DFT results

Compound & Symmetry & Case & Method & Remark & Top optical phonon [cm-1] & experiment \\
\hline
triclinic CaAg$_2$SiS$_3$Se & P1 & - & DFT-PBEsol & without LO-TO splitting & 504 & - \\
monoclinic ordered Cu$_2$Sn$_{0.5}$Ge$_{0.5}$S$_3$ & Cm & +3% (100) biaxial strain & N12 & without LO-TO splitting & 360 & - \\
tetragonal ordered AgIn$_{0.5}$Ga$_{0.5}$Te$_2$ & I$\bar{4}$ & - & DFT-HSE06 & without LO-TO splitting & 198 & - \\
BaPdZn2 & R-3m & +1.2% biaxial strain in the (0001) plane & DFT-r2SCAN & without LO-TO splitting & 164 & - \\
rhombohedral Cd$_6$ZnS$_7$ & R3m & - & Stillinger-Weber (force field) & without LO-TO splitting & 441 & - \\
trigonal In$_2$Ga$_3$AlAs$_6$ & P3m1 & - & DFT-PBEsol & without LO-TO splitting & 358 & - \\
tetragonal Co$_2$AuCu & P4/mmm & - & DFT-r2SCAN & without LO-TO splitting & 237 & - \\
trigonal Sn$_2$S$_3$ & P$\bar{3}$m1 & - & DFT (LDA) & without LO-TO splitting & 290 & - \\
rocksalt CdO & - & +1.6% (001) biaxial strain & DFT-PBEsol & without LO-TO splitting & 305 & unstrained CdO (rocksalt, Fm-3m): highest zone-centre phonon 262 cm⁻¹ (infrared measurements) \\
tetragonal Cu$_2$PS$_4$ & I$\bar{4}$2m & - & DFT-PBEsol & without LO-TO splitting & 505 & - \\
BaGeF6 & Fm-3m & - & PET-MAD-S 1.6 (machine-learned potential) & without LO-TO splitting & 648 & - \\
In5Ga2AsSb6 & R3m & - & DFT-r2SCAN & without LO-TO splitting & 238 & - \\
tetragonal ordered InAs$_{0.8}$Sb$_{0.2}$ & I$\bar{4}$m2 & +0.8% uniaxial deformation along [001] & SOGGA & without LO-TO splitting & 219 & - \\
tetragonal Sr$_4$GeTe$_5$ & I4/mmm & at the lattice parameters of Sr$_4$SnTe$_5$ & DFT-PBEsol & without LO-TO splitting & 149 & - \\
barium nickel trioxide & P6$_{3}$mc, no. 186 & - & DFT-PBEsol & without LO-TO splitting & 641 & - \\
cubic Mg$_2$CuSn & F$\bar{4}$3m & at the lattice parameters of Li$_2$CuSn & DFT-PBEsol & without LO-TO splitting & 349 & - \\